PtVTe4 (C2/m) (-2.25% uniaxial strain along [001]) was studied in PBE+D3(BJ), where its calculated Eg equals 0.00 eV. Within GFN1-xTB (tight binding), rock-salt PbSe (Fm-3m) is found to have a V/N of 26.0 Å3/atom. In experiments on it, the volume is 28.67 Å³/atom (298 K, diffraction). Within PBE, TiWV2O8 (Pm) is found to have a near-Fermi-level density of states (DOS, window half-width ≈ 0.4 eV) of 0.388 states/eV per atom and a spin polarization near EF of 69.29 %. Within PET-OMat-S (machine-learned potential), orthorhombic PVO4 (Cmcm) (-3.6% uniaxial strain along [100]) (remark: not the ground state) is found to have an energy difference ΔE with respect to the unstrained lattice of 10.07 meV/atom and a σ (uniaxial, tension positive) of -7.868 GPa.